Calculated properties

compound & space group & case & theory & remark & result & experimental value \\
\hline
Be & P63/mmc & - & PBE & - & volume 8 Å³/atom & volume 8.11 Å³/atom (diffraction) \\
RuCoAl2 & I4/mmm & +2% uniaxial strain along [100], other dimensions held & MACE-MPA-0 (machine-learned potential) & - & energy relative to the unstrained cell 5.397 meV/atom; uniaxial stress, positive in tension 6.667 GPa & - \\
trigonal Ti$_3$Mo$_3$Al$_2$C$_4$ & P$\bar{3}$m1 & - & r²SCAN & - & energy of formation -0.6 eV/atom & - \\
monoclinic MgHg$_3$Zn$_4$S$_8$ & Pm & +2.25% uniaxial strain parallel to [100] & PBEsol & - & longest distance from Zn to its first shell of neighbours 2.422 Å; mean transverse strain -0.746 % & - \\
trigonal NaGe$_2$ & P$\bar{3}$m1 & fixed SrGe$_2$ cell & PBEsol & - & mean distance to the nearest neighbour 2.739 Å; mean distance from the Na site to its 6 nearest neighbours 3.172 Å & - \\
hexagonal BaSi$_2$ & P6/mmm & at 2 gigapascals & RPBE & without LO-TO splitting & top optical phonon 396 cm-1 & BaSi2 (orthorhombic, Pnma): highest zone-centre phonon 486 cm⁻¹ (film, Raman microscopy) \\
ThAl2 & P6/mmm & -1.2% uniaxial strain along [0001] & MACE-MPA-0 (machine-learned potential) & - & lowest optical phonon at the zone centre (negative if imaginary) 145.2 cm⁻¹ & - \\
In2NAs & P-4m2 & - & PW91 & - & energy of formation 0.1 eV/atom & - \\
Cr2TiS4 & C2/m & +2% uniaxial strain along [001] & HSE06 & - & largest spin moment on one atom 2.802 μB & - \\
monoclinic Ge$_5$Si$_3$ & Cm & biaxial ε$_∥$ = +2%, (001) plane & LDA & - & volume 22 Å³/atom & - \\
monoclinic Zr$_4$V$_4$W$_3$Re & C2/m & +1% uniaxial strain parallel to [100] & PBE & doubtful & density of states within about 0.4 eV of the Fermi level 0.966 states/eV per atom & - \\
t-ZrO$_2$ & - & - & PBE & - & volume 12 Å³/atom & volume 11.13 Å³/atom (diffraction) \\